Computed values

| crystal | space group | system | functional | remark | result | experiment |
|---|---|---|---|---|---|---|
| Sc$_{3}$GaN$_{4}$ | R$\bar{3}$m, no. 166 | - | r2SCAN+D3(BJ)-ATM | - | calculated largest spacing between adjacent energy levels near the Fermi level 0.888 eV; calculated HOMO-LUMO gap 0.888 eV | - |
| Bi4SeS5 | Pm | sheet, 1 layer | HSE06@PBE | doubtful | electron affinity χ 4.89 eV | - |
| HfTiO$_{4}$ | I$\bar{4}$m2, no. 119 | (100) slab, 7.8 Å slab | PBEsol+U | - | γ$_{surf}$ 0.94 J/m² | - |
| Ba$_{4}$Zr$_{2}$HfPbO$_{12}$ | I4/mmm, no. 139 | - | r2SCAN | doubtful | hole effective mass m$_{h}$* harmonically averaged over directions 1.786 m0 | - |
| BiSbSTe$_{2}$ | - | isolated sheet | HSE06 | - | electron affinity χ 4.37 eV | - |
| Si$_{3}$Ge | Cc, no. 9 | - | PET-OMAD-S (machine-learned potential) | - | E$_{form}$ 0.12 eV atom⁻¹ | - |
| In$_{2}$GaSb$_{3}$ | P3m1, no. 156 | - | PET-OMat-S (machine-learned potential) | - | modulus of rigidity (Hill average) 18.81 GPa; E$_{VRH}$ 48.36 GPa; elastic stiffness c11 66.29 GPa; elastic stiffness c12 25.63 GPa; elastic stiffness c13 19.92 GPa; elastic stiffness c33 74.39 GPa | - |
| CsGaSe3 | P21/c | - | PBE | - | E$_{form}$ -0.81 eV atom⁻¹ | - |
| YGa$_{2}$AlN$_{4}$ | Cmm2, no. 35 | - | BLYP | - | hole effective mass m$_{h}$* harmonically averaged over directions 1.520 m0 | - |
| HfZrSe$_{2}$Te$_{2}$ | Pm, no. 6 | - | PBE+D3(BJ) | - | average interlayer spacing 6.362 Å | - |
| alpha-cristobalite SiO$_{2}$ | P4$_{1}$2$_{1}$2, no. 92 | (001) slab, 5.2 Å slab | PBE | - | E$_{vac}$ − E$_{VBM}$ 7.78 eV | SiO2 (amorphous): ionisation energy 9.4 eV |
| Sc$_{3}$InN$_{4}$ | Pmmm, no. 47 | neutral In-site vacancy, 32-atom supercell | LDA | doubtful: the moment doesn't fit the electron count, so bands are partly filled on this k-mesh | calculated largest spacing between adjacent energy levels near the Fermi level 0.467 eV; calculated HOMO-LUMO gap 0.000 eV | - |
| alpha-GeTe | R3m | (11-20) surface, 8.3 Å film | SevenNet-l3i5 (machine-learned potential) | - | γ$_{surf}$ 0.27 J/m² | - |
| beta-MoSi$_{2}$ | P6$_{2}$22, no. 180 | (0001) slab, 11.0 Å slab | r2SCAN | - | work function 4.21 eV | MoSi2 (I4/mmm): work function 4.73 eV |
| cuprostibite (Cu$_{2}$Sb) | - | neutral Sb-site vacancy, 24-atom supercell | WC | - | DOS within ~0.4 eV of E$_{F}$ 0.314 states/eV per atom | - |
| VO2 | Pnma | - | PBE | - | highest spin moment of any atom 1.049 μ_B | - |
| CaZn$_{2}$Sb$_{2}$ | P$\bar{3}$m1, no. 164 | (10$\bar{1}$1) slab, 3.5 Å slab | r2SCAN | - | calculated smallest valence-to-conduction band gap at the same k-point 1.250 eV | bulk CaZn2Sb2 (P-3m1): band gap 0.26 eV (polycrystal, thermal gap from the Seebeck maximum) |
| Al$_{4}$SbAs$_{3}$ | P$\bar{4}$3m, no. 215 | Se-for-Sb substitution, 1 in every 4 substituted | optB86b-vdW | doubtful: it includes the strain energy of another functional's geometry | substitution energy E$_{sub}$ -0.46 eV | - |
| PbBr$_{2}$ | P3m1, no. 156 | neutral Br-site vacancy (site 2 of 6), 36-atom cell, Br-rich growth conditions | r2SCAN+rVV10 | - | defect formation enthalpy ΔH$_{f}$ 3.12 eV | - |
| InGaAlP3 | Imm2 | - | PBE+D3(BJ) | doubtful: it includes the strain energy of another functional's geometry | E$_{form}$ -0.39 eV atom⁻¹ | - |
| ScIn$_{2}$Cu$_{3}$O$_{6}$ | C2/m, no. 12 | - | PBEsol | - | average electron effective mass 0.62 m0 | - |
| Nb2CSn MAX phase | P63/mmc | B substituting for C, 1 in 8 | r2SCAN | - | cell parameter a 3.273 Å; lattice parameter c 13.78 Å; average nearest-neighbor distance at the 6-coordinate dopant site 2.240 Å; change in average atomic volume 0.407 % | - |
| MoSi$_{3}$C$_{4}$ | P3m1, no. 156 | - | MACE-MPA-0 (machine-learned potential) | - | lowest zone-centre optic mode frequency (negative when imaginary) 113.4 cm⁻¹ | - |
| HfTiSi$_{4}$ | C2/m, no. 12 | - | PET-MAD-S 1.6 (machine-learned potential) | - | E$_{form}$ -0.54 eV atom⁻¹ | - |